r2SCAN gives Co3Ga (Fm-3m, cubic) a formation enthalpy of -0.08 eV/atom.
r2SCAN+rVV10 gives Bi2SiO4Cl2 (C2/c, monoclinic) a formation enthalpy of -1.86 eV/atom.
r2SCAN+rVV10 gives LiGa2BrCl6 (Fdd2, orthorhombic) a formation enthalpy of -1.45 eV/atom.
r2SCAN gives KPtAu (Imma, orthorhombic) a formation enthalpy of -0.32 eV/atom.
HSEsol predicts that LiNbSe2 (P63/mmc) has a formation enthalpy of -1.29 eV/atom.
r2SCAN+U gives Hg2V3F12 (C2/m, monoclinic) a formation enthalpy of -2.68 eV/atom.
r2SCAN+rVV10 gives PbI2 (Fd-3m, cubic) a formation enthalpy of -0.73 eV/atom. In the lab, PbI2 (P-3m1) shows a formation enthalpy of -175.5 kJ/mol (standard enthalpy quoted from a thermochemical table).
r2SCAN+U gives KNa3FeO5 (P-1, triclinic) a formation enthalpy of -1.40 eV/atom.
r2SCAN predicts that RbPbF3 (Pnma, orthorhombic) has a formation enthalpy of -2.66 eV/atom.
PBE gives La2HfO5 (C2/c, monoclinic) a formation enthalpy of -3.44 eV/atom.
r2SCAN gives ScPO4 (P6422, hexagonal) a formation enthalpy of -3.06 eV/atom.
r2SCAN+U predicts that KBiCrOsO6 (R3, rhombohedral) has a formation enthalpy of -1.65 eV/atom.